HfZrN2 (P4/mmm, tetragonal) was studied in DFT (PBEsol), where its D_calc equals 10.69 g/cm^3, its nearest-neighbor distance averaged over all atoms equals 2.260 Å, its cell parameter a equals 3.199 Å, its cell length c equals 4.520 Å and its average of the 6 shortest interatomic distances from the Zr site equals 2.261 Å.
Within PBE+D3(BJ), Br2Cl3F3 (Cm, monoclinic) (-2.4% uniaxial deformation along [010]) is found to have an average volume per atom of 22 Å³/atom.
Within PBE+D3(BJ), Ge3Si3N8 (R-3m, rhombohedral) (+1% isotropic strain within the (0001) plane) is found to have an average electron effective mass of 0.36 m_0.
PdNi2 (Immm) was studied in DFT (PBEsol), where its cell parameter a equals 2.605 Å, its unit-cell parameter b equals 3.523 Å, its cell length c equals 7.776 Å, its D_calc equals 10.42 g/cm^3 and its nearest-neighbor distance averaged over all atoms equals 2.513 Å.
Within PET-OMat-S (machine-learned potential), TiAl2 (Cmmm, orthorhombic) (+1.2% uniaxial deformation along [100]) is found to have an average volume per atom of 16 Å³/atom. Experiment gives unstrained TiAl2 (Cmmm) a volume of 16.09 Å³/atom (diffraction).
Within CHGNet 0.3.0 (machine-learned potential), Ba2Bi2O5 (P21/c, monoclinic) is found to have an average volume per atom of 20 Å³/atom.
LaMg2 (P63/mmc, hexagonal) was studied in DFT (PBEsol), where its D_calc equals 3.803 g/cm^3, its nearest-neighbor distance averaged over all atoms equals 3.214 Å, its cell parameter a equals 6.157 Å, its cell length c equals 9.976 Å and its average of the 16 shortest interatomic distances from the La site equals 3.639 Å. In the lab, LaMg2 (Fd-3m) shows a density of 3.677 g/cm³.
Within DFT (PBEsol), rock-salt BaTe (Fm-3m, cubic) (-4.5% uniaxial deformation along [111]) is found to have a lowest optical phonon frequency at Γ (imaginary shown as negative) of 93.72 cm^-1, a mean high-frequency relative permittivity of 6.461 and a directionally averaged long-wavelength refractive index of 2.542. In the lab, unstrained BaTe (cubic, Fm-3m) shows a refractive index of 2.44 (at 589 nm, 298 K). In the lab, unstrained BaTe (rock-salt, Fm-3m) shows an electronic permittivity of 5.66.
TaNbIr2 (P4/mmm) (+0.8% biaxial strain in the (001) plane) was studied in MACE-MPA-0 (machine-learned potential) (remark: without LO-TO splitting), where its highest-frequency Γ mode without LO–TO splitting equals 193 cm^-1.
BaPb (Cmcm, orthorhombic) was studied in WC, where its mean density of states in a window of roughly ±0.2 eV centred on EF equals 0.424 states/eV per atom.
cubic SrHfO3 was studied in GW (G₀W₀@PBE), where its theoretical energy gap equals 5.7 eV. As measured, it has a band gap of 6.1 eV (cubic perovskite).
SrAg2Hg (Cmcm, orthorhombic) (+3.6% uniaxial deformation along [001]) was studied in CHGNet 0.3.0 (machine-learned potential), where its strain energy equals 1.918 meV/atom and its uniaxial stress (tension positive) equals 0.678 GPa.